[PET-OMat-S (machine-learned potential)] FePdSb (P4/nmm): volume per atom = 17.2 Å^3/atom
[r2SCAN] In2GaAlP4 (R3m): calculated energy band gap = 1.25 eV [observed: Al0.25Ga0.25In0.5P (alloy, F-43m): band gap = 2.25 eV (disordered alloy, at direct-indirect crossover composition)]
[PBEsol] Ga5P3As2 (C2), -3% biaxial strain in the (010) plane, other dimensions held: harmonic average of the effective mass of holes over crystal directions = 0.189 mₑ, strain energy = 23.65 meV/atom, mean biaxial stress (tension positive) = -6.204 GPa
[r2SCAN] ScAuSnS4 (Imma): volume per atom = 22.0 Å^3/atom
[SevenNet-0 (machine-learned potential)] Ti2Ta2Nb2C3 (C2/m), -0.75% uniaxial strain along [100]: volume per atom = 13.9 Å^3/atom
[r2SCAN] Ba2PdLi3Ga4 (P-4m2): density of electronic states g(E) within roughly 0.2 eV on either side of the Fermi level = 0.583 states/eV per atom
[PBEsol] HfTiO4 (P-42_1m) (remark: without LO-TO splitting): top zone-centre optical mode = 801 1/cm
[WC] Ti7NbS8 (P-6m2): density of electronic states g(E) within roughly 0.4 eV on either side of the Fermi level = 0.413 states/eV per atom
[evGW0@PBEsol] Cs2BaSrTe2F2 (P4mm): calculated energy band gap = 2.61 eV
[LDA] IrGa2O6 (Pnnm): calculated energy band gap = 0.00 eV
[SevenNet-0 (machine-learned potential)] CeIrGa3 (I4mm) (remark: doubtful: it relaxed to a cell whose proportions differ from the given one's by over 8%): stiffness matrix element C44 = 17.28 GPa, ν (Hill average) = 0.398, polycrystalline longitudinal elastic wave velocity vl = 3.617 km s⁻¹, S-wave velocity of the polycrystalline material = 1.492 km s⁻¹, elastic Debye temperature θD = 186.3 K
[PET-OMat-S (machine-learned potential)] TaCo4Ge6 (I-42m) (remark: without LO-TO splitting): top zone-centre optical mode = 339 1/cm
[HSE06] InSn2Sb3 (Cmcm) (remark: doubtful: it includes the strain energy of another functional's geometry): formation energy from the elements = 0.02 eV/atom
[PBEsol] CsLiFeS2 (Cmme), spins parallel: largest atomic spin magnetic moment = 3.200 Bohr magnetons
[BEEF-vdW] Fe6GaAl5 (Cmmm), spins ferromagnetic: magnetization M = 0.36 Bohr magnetons per atom
[GW (G₀W₀@PBE)] CuCl (F-43m), on the lattice of CuBr: calculated Eg (direct) = 1.049 eV [observed: unstrained CuCl (F-43m): band gap = 3.39 eV (2 K)]
[PBEsol] Ca2Al2SiGeO8F2 (C2): calculated energy band gap = 4.62 eV
[mBJ] Zr3TiO8 (I-42m), -0.8% biaxial strain in the (001) plane: harmonic average of the effective mass of holes over crystal directions = 1.918 mₑ
[MACE-MPA-0 (machine-learned potential)] CsCoBr3 (P6_3/mmc): volume per atom = 34.2 Å^3/atom
[PBEsol] RbKNb2O6 (Amm2): volume per atom = 13.1 Å^3/atom
[mBJ] HfGeN2O (Cc), -1.5% biaxial strain in the (001) plane, other dimensions held: harmonic average of the effective mass of holes over crystal directions = 3.304 mₑ
[LAK] rock-salt CoO (Fm-3m) (remark: not the ground state): density of electronic states g(E) within roughly 0.2 eV on either side of the Fermi level = 1.755 states/eV per atom, Fermi-surface average of vF = 0.881 10⁵ m/s, spin polarisation of the electronic states near the Fermi level = -99.99 %, largest atomic spin magnetic moment = 2.702 Bohr magnetons [observed: ordered moment = 3.864 μB (for Co, 100 K, neutron powder diffraction)]
[r2SCAN] V2Pd (Fmmm): calculated energy band gap = 0.00 eV
[HSE06] LuSF (P4/nmm): calculated Eg (direct) = 2.338 eV, shear modulus (VRH average) = 61.18 GPa, VRH-averaged elastic modulus E = 156.3 GPa, stiffness matrix element C11 = 193.5 GPa, stiffness matrix element C12 = 83.69 GPa, stiffness matrix element C13 = 77.45 GPa